First-principles data

Crystal & Space group & Theory & Remark & Highest Γ-point phonon frequency [cm-1] & experiment \\
\hline
RbTlTi2O5 & Cm & DFT-r2SCAN & without LO-TO splitting & 861 & - \\
Li2TiWO6 & R3 & DFT-PBEsol & without LO-TO splitting & 903 & - \\
LiMgVO4 & Cmcm & DFT-r2SCAN & without LO-TO splitting & 919 & - \\
sodium beryllium hydride (NaBeH$_{3}$) & No. 167 & DFT-HSE06 & without LO-TO splitting & 1832 & - \\
CsLi4Cl5 & Pmc21 & DFT-r2SCAN & without LO-TO splitting & 439 & - \\
KSc(SO4)2 & C2/m & DFT-r2SCAN & without LO-TO splitting & 1290 & - \\
Nb2O5 & P1 & DFT-r2SCAN & without LO-TO splitting & 1012 & Nb2O5 (H, P2/m): highest zone-centre phonon 995 cm⁻¹ (298 K) \\
antiperovskite Mg$_{3}$SbN & - & r2SCAN+rVV10 & without LO-TO splitting & 465 & - \\
Sr$_{4}$As$_{2}$O & No. 139 & DFT-PBEsol & without LO-TO splitting & 353 & - \\
ZrV$_{2}$O$_{6}$Br$_{2}$ & No. 164 & DFT-r2SCAN & without LO-TO splitting & 993 & - \\
Lu$_{2}$WO$_{3}$F$_{6}$ & No. 158 & DFT-r2SCAN & without LO-TO splitting & 1030 & - \\
praseodymium scandium rhodium oxide (Pr$_{4}$Sc$_{5}$Rh$_{7}$O$_{24}$) & No. 14 & DFT-r2SCAN & without LO-TO splitting & 749 & - \\
lithium calcium tin selenide (Li$_{2}$CaSnSe$_{4}$) & No. 121 & DFT-r2SCAN & without LO-TO splitting & 366 & - \\
rubidium scandium tungsten oxide (RbScW$_{2}$O$_{8}$) & No. 164 & DFT-HSE06 & without LO-TO splitting & 1036 & - \\
AlPO$_{4}$ & No. 9 & r2SCAN+rVV10 & without LO-TO splitting & 1226 & - \\
potassium thallium gallium fluoride (KTl$_{2}$GaF$_{6}$) & No. 225 & DFT-r2SCAN & without LO-TO splitting & 550 & - \\
Na3AlF6 & R3 & DFT-r2SCAN & without LO-TO splitting & 581 & Na3AlF6 (P21/c): highest zone-centre phonon 608 cm⁻¹ (powder, 295 K, ATR infrared) \\
CaSn2N2 & P-3m1 & DFT-r2SCAN & without LO-TO splitting & 555 & - \\
LiBF$_{4}$ & No. 63 & DFT-r2SCAN & without LO-TO splitting & 1170 & - \\
uranium vanadium oxide (UV$_{2}$O$_{8}$) & No. 50 & r2SCAN+rVV10 & without LO-TO splitting & 981 & - \\
sodium cadmium selenide (Na$_{2}$CdSe$_{2}$) & No. 156 & r2SCAN+rVV10 & without LO-TO splitting & 254 & - \\
yttrium cadmium gold selenide (YCd$_{2}$AuSe$_{4}$) & No. 164 & DFT-r2SCAN & without LO-TO splitting & 245 & - \\
yttrium silver telluride (YAgTe$_{2}$) & No. 156 & r2SCAN+rVV10 & without LO-TO splitting & 177 & - \\
LuTeCl & P21/m & DFT-PBE & without LO-TO splitting & 199 & - \\
tetragonal BaC2 & I4/mmm & DFT-HSE06 & without LO-TO splitting & 1923 & highest zone-centre phonon 1832 cm⁻¹ (powder) \\
corundum-type Mg4Ta2O9 & P-3c1 & DFT-r2SCAN & without LO-TO splitting & 818 & highest zone-centre phonon 823 cm⁻¹ (powder, 84 K, Raman scattering) \\
potassium thallium chloride (KTlCl$_{4}$) & No. 88 & r2SCAN+rVV10 & without LO-TO splitting & 285 & - \\
silver calcium lanthanum sulfide (AgCa$_{2}$LaS$_{4}$) & No. 65 & DFT-r2SCAN & without LO-TO splitting & 273 & - \\
RbLuO2 & R-3m & DFT-r2SCAN & without LO-TO splitting & 498 & - \\
SrMgF4 & Cmc21 & DFT-r2SCAN & without LO-TO splitting & 518 & - \\
Li2SrMgSb2 & P-3m1 & DFT-r2SCAN & without LO-TO splitting & 384 & - \\
potassium sodium beryllium fluoride (KNaBe$_{2}$F$_{6}$) & No. 8 & r2SCAN+rVV10 & without LO-TO splitting & 937 & - \\